Calculated properties

K2NaInBi2 (space group Pmc2_1) was studied in DFT-HSE06, where its calculated band gap equals 0.0 eV.

Na3Al3Sb4 (space group I-43d) was studied in DFT-HSE06, where its calculated band gap equals 1.0 eV.

Ca2AlAsO6 (space group P2_1/c) was studied in DFT-HSE06, where its calculated band gap equals 4.8 eV.

Within r²SCAN+U, Cs3Cr2Br2Cl7 (space group Cm) is found to have a calculated band gap of 2.6 eV.

CsNaS (space group P4/nmm) was studied in DD-r²SCANH with spin-orbit coupling, where its calculated band gap equals 4.7 eV.

Within DFT-HSE06, Li3FeSe2I2 (space group P-4m2) is found to have a calculated band gap of 2.1 eV.

Within DFT-r2SCAN, La4CdPb (space group P-6m2) is found to have a calculated band gap of 0.0 eV.

Within optB86b-vdW, Pt2Te3 (space group R-3c) (no spin) is found to have a calculated band gap of 0.0 eV.

perovskite LuGaO3 was studied in DFT-HSE06, where its calculated band gap equals 5.7 eV.

Ba2InBSe5 (space group Pmc2_1) was studied in DFT-HSE06, where its calculated band gap equals 2.4 eV.

Within r²SCAN+U, Li2NiW2O8 (space group P-1) is found to have a calculated band gap of 3.7 eV.

Within DFT-PBE, potassium hexafluorozirconate (space group P-3m1) is found to have a calculated band gap of 6.9 eV.

Within HSEsol, Sr3SbBr3 (space group Pm-3m) is found to have a calculated band gap of 2.1 eV.

CuHg2AsSe4 (space group Cmc21) was studied in DFT-HSE06, where its calculated band gap equals 1.3 eV.

Within DFT-PBE, CsFeF4 (space group Cmcm) is found to have a calculated band gap of 1.9 eV.

CaEu3S4 (space group Pm-3m) was studied in DFT-r2SCAN, where its calculated band gap equals 0.0 eV.

Li2PbYbF6 (space group Fm-3m) was studied in DFT-HSE06, where its calculated band gap equals 2.8 eV.

Within DFT-HSE06, Mg2MnWO6 (space group R3) is found to have a calculated band gap of 3.4 eV.

lithium metagermanate (space group Cmc2_1) was studied in DFT-HSE06, where its calculated band gap equals 5.7 eV. In experiments on it, the optical gap is 6.0 eV.

Within DFT-r2SCAN, KWSbO6 (space group P4/nmm) is found to have a calculated band gap of 2.9 eV.

ordered YBr0.5Cl2.5 (space group Amm2) was studied in DFT-HSE06, where its calculated band gap equals 4.4 eV.

Within DFT-HSE06, Ca3PbSe4 (space group Pm-3m) is found to have a calculated band gap of 1.5 eV.

Within DFT-r2SCAN, PdBe2 (space group Fm-3m) is found to have a calculated band gap of 0.0 eV.

Rb3Ag(CN)2 (space group P-3m1) was studied in DFT-HSE06, where its calculated band gap equals 2.9 eV.